DFT results

formula & symmetry & system & theory & remark & result & measured \\
\hline
PbSi2C3 & P63mc & +3% biaxial strain in the (11-20) plane & PBEsol & - & strain energy 27.05 meV atom⁻¹; average in-plane stress (tensile positive) 10.96 GPa & - \\
Ge$_{2}$VBiS$_{5}$ & P3m1, No. 156 & under an applied pressure of 6 GPa & LDA+U & - & magnetization M 0.22 μB per atom & - \\
R8 Si & R$\bar{3}$, No. 148 & - & EDIP (force field) & doubtful: it relaxed to a cell whose proportions differ from the given one's by over 8% & V/N 18.5 Å³/atom & Si (Fd-3m): volume = 20.02 Å³/atom (diffraction) \\
LaYGa$_{2}$O$_{6}$ & P4/mmm, No. 123 & under an applied pressure of 12 GPa & LDA & - & effective mass of electrons 0.53 m_e & - \\